optB88-vdW predicts that w-BN (#186) (strained +2.25% in shear between [112̄0] and [11̄00]) (remark: without LO-TO splitting) has a highest zone-center phonon frequency of 1122 cm⁻¹. Experimentally, unstrained BN (hexagonal layered (h-BN), P63/mmc) has a highest zone-centre phonon of 1365 cm⁻¹ (powder, Raman spectroscopy).

DFT (r2SCAN) gives RhPt₂Mg₃ (#123) (remark: without LO-TO splitting) a highest zone-center phonon frequency of 339 cm⁻¹.

hybrid DFT (HSE06) gives SrAuZn₂Sn (#107) (remark: without LO-TO splitting) a highest zone-center phonon frequency of 165 cm⁻¹.

PET-OMat-S (machine-learned potential) predicts that Sr₂TeCl₂ (#164) (remark: without LO-TO splitting) has a highest zone-center phonon frequency of 173 cm⁻¹.

hybrid DFT (HSE06) gives K₂MnCl₄Br₂ (#139) (biaxially strained by +2.4% in the (001) plane, cell otherwise fixed) (remark: without LO-TO splitting) a highest zone-center phonon frequency of 353 cm⁻¹.

hybrid DFT (HSE06) gives Sr₂IrCd (#8) (+0.75% (001) biaxial strain) (remark: without LO-TO splitting) a highest zone-center phonon frequency of 166 cm⁻¹.

DFT-PBEsol predicts that TiTa₅C₃ (#146) (remark: without LO-TO splitting) has a highest zone-center phonon frequency of 694 cm⁻¹.

DFT (r2SCAN) gives TlScF₆ (#148) (under an applied pressure of 20 GPa) (remark: without LO-TO splitting) a highest zone-center phonon frequency of 629 cm⁻¹.

hybrid DFT (HSE06) gives B2 CoFe (Pm-3m) (remark: without LO-TO splitting) a highest zone-center phonon frequency of 276 cm⁻¹.

DFT (r2SCAN) gives CdMg5S4Te2 (P3m1) (remark: without LO-TO splitting) a highest zone-center phonon frequency of 386 cm⁻¹.

PET-OMAD-S (machine-learned potential) gives ScRhCuZn (#216) (remark: without LO-TO splitting) a highest zone-center phonon frequency of 252 cm⁻¹.

PET-OMat-S (machine-learned potential) predicts that Rb₂Pt₃Se₄ (#69) (remark: without LO-TO splitting) has a highest zone-center phonon frequency of 227 cm⁻¹.

DFT (r2SCAN) predicts that AgPtCu (#129) (same cell size and shape as CoPtCu) (remark: without LO-TO splitting) has a highest zone-center phonon frequency of 311 cm⁻¹.

DFT-PBEsol predicts that Ba₂BiNbO₆ (#12) (remark: without LO-TO splitting) has a highest zone-center phonon frequency of 738 cm⁻¹.

PET-OMAD-S (machine-learned potential) predicts that Ga₄B₃As₇ (#160) (remark: without LO-TO splitting) has a highest zone-center phonon frequency of 623 cm⁻¹.

PET-OMat-S (machine-learned potential) gives La₂Ni₂AlSi (#99) (remark: without LO-TO splitting) a highest zone-center phonon frequency of 302 cm⁻¹.

SevenNet-l3i5 (machine-learned potential) predicts that Cs₂TeO₄ (#139) (remark: doubtful: it relaxed to a cell whose proportions differ from the given one's by over 8%; without LO-TO splitting) has a highest zone-center phonon frequency of 673 cm⁻¹.

DFT-PBEsol predicts that Ni₂AuIn₃ (#65) (remark: without LO-TO splitting) has a highest zone-center phonon frequency of 231 cm⁻¹.

DFT-PBEsol gives Ca₃MgCu₂ (#123) (biaxially strained by +1% in the (100) plane, cell otherwise fixed) (remark: without LO-TO splitting) a highest zone-center phonon frequency of 202 cm⁻¹.

r2SCAN+D3(BJ) predicts that Ta2NbVS8 (Pmm2) (remark: without LO-TO splitting) has a highest zone-center phonon frequency of 405 cm⁻¹.

PET-OMat-S (machine-learned potential) gives L12 CrPt3 (Pm-3m) (+2.25% biaxial strain in the (110) plane) (remark: without LO-TO splitting) a highest zone-center phonon frequency of 196 cm⁻¹.

PET-OMAD-S (machine-learned potential) gives Al₂InP₃ (#182) (biaxially strained by -3.6% in the (101̄0) plane, cell otherwise fixed) (remark: without LO-TO splitting) a highest zone-center phonon frequency of 401 cm⁻¹.

PET-OMAD-S (machine-learned potential) predicts that CaScCuTe₃ (#63) (remark: without LO-TO splitting) has a highest zone-center phonon frequency of 230 cm⁻¹.

r2SCAN+D3(BJ) gives 2H-WS₂ (#194) (under an applied pressure of 6 GPa) (remark: without LO-TO splitting) a highest zone-center phonon frequency of 462 cm⁻¹. As measured, WS2 (P63/mmc) at ambient pressure has a highest zone-centre phonon of 438.3 cm⁻¹ (powder, 300 K, infrared reflectance).